Simulation summary

DFT-PBEsol predicts that InAlO3 [R3, rhombohedral] ((0001) plane strained biaxially by +2.25%, remaining dimensions unchanged) (remark: doubtful) has a hole conductivity effective mass (directional harmonic mean) of 2.748 m_e.
HSE06@PBE gives SnSi4C5 [P3m1, trigonal] (+1% axial strain in the [1-100] direction) a calculated minimum direct energy gap of 3.482 eV.
Measurements on ZnGeN2 (Pna21) find a volume of 11.40 Å³/atom (diffraction). AM05 predicts that ZnGeN2 [R3m, rhombohedral] has an atomic volume of 12 Å³/atom.
PET-MAD-S 1.6 (machine-learned potential) gives Nb2W3 [Fmmm, orthorhombic] (biaxially strained by +3% in the (001) plane) an energy relative to the unstrained structure of 27.23 meV per atom and a mean in-plane normal stress in the tension-positive convention of 8.287 GPa.
DFT-PBEsol gives Ge2V2Te5 [P-3m1, trigonal] (P-3m1 ordering, 0% unlike pairs) (remark: doubtful: it includes the strain energy of another functional's geometry) an energy difference ΔE with respect to the P-3m1 arrangement having 29% dissimilar-atom pairs of 37.55 meV per atom.
rigid-ion Morse (force field) predicts that BaSrTi2O6 [Imm2, orthorhombic] (biaxially strained by +3.6% in the (010) plane) (remark: doubtful) has an atomic volume of 13 Å³/atom.
When SiO2 (C2221) is measured, the volume is 15.08 Å³/atom (diffraction). DFT-PBEsol gives SiO2 [C222_1, orthorhombic] an atomic volume of 15 Å³/atom.
In the lab, GeSe (Pnma) shows a band gap of 1.2 eV (optical). LDA (VWN) gives orthorhombic GeSe a calculated band gap of 0.8 eV.
DFT-r2SCAN predicts that Pt2Pd2GeSi3 [Pm] (+3% uniaxial strain along [001], other dimensions held) has an average nearest-neighbor distance of 2.455 angstrom, a min. Pt–1NN distance of 2.420 angstrom and a longest Pt bond length in the first coordination shell of 3.040 angstrom.
MEAM (force field) gives MnFe2Ni5 [C222] (+1% biaxial strain in the (001) plane) an energy relative to the unstrained structure of 2.212 meV per atom and a mean in-plane normal stress in the tension-positive convention of 3.073 GPa.
DFT-r2SCAN gives FeCoPt2 [Pmmm, orthorhombic] a N(E) within ~0.2 eV of E_F of 0.608 states/eV per atom, a mean carrier speed at the Fermi energy of 4.507 10⁵ m/s, a spin polarization near the Fermi level of -55.36 % and a largest atomic spin magnetic moment of 3.255 μ_B.
DFT-PBEsol gives Ga2Al5As7 [C2, monoclinic] (biaxially strained by -1.5% in the (100) plane) a lattice constant a of 12.87 angstrom, a cell length b of 5.595 angstrom, a c-axis lattice parameter of 8.859 angstrom, a volumetric mass density of 4.194 g/cm3, an average nearest-neighbor distance of 2.444 angstrom and a min. Ga–1NN distance of 2.448 angstrom.
HSE06@PBE gives a 2D sheet of Al2SeS (in-plane ε_xx = ε_yy = -1%) (remark: doubtful) an ionization potential (IP) of 6.5 eV.
PET-MAD-S 1.6 (machine-learned potential) gives In3AsSb2 [I-4m2, tetragonal] (biaxially strained by +0.75% in the (001) plane) (remark: without LO-TO splitting) a top zone-centre optical mode of 194 1/cm.
DFT-r2SCAN gives Li2ThN2 [P-3, trigonal] (under 9 GPa pressure) (remark: without LO-TO splitting) a top zone-centre optical mode of 621 1/cm.
DFT-r2SCAN gives Mo3InTe3 [P6_3/m, hexagonal] an atomic volume of 26 Å³/atom.